Calculated properties

Measurements on unstrained BaAlSiH (P3m1) find a = 4.309 Å (powder). Calculations on BaAlSiH (#156) ((0001) in-plane biaxial strain of -0.5%) with GGA-PBE yield a lattice constant a of 4.307 Å, a c-axis length of 5.232 Å, a crystal density of 3.821 g/cm^3, an average nearest-neighbor distance of 2.146 Å, a distance from silicon to the closest atom in its first coordination shell of 2.521 Å and a distance from Si to its farthest first-shell neighbor of 2.521 Å.
Calculations on Zr3SiO8 (R-3m) with GGA-PBEsol yield an atomic volume of 10.4 Å³/atom.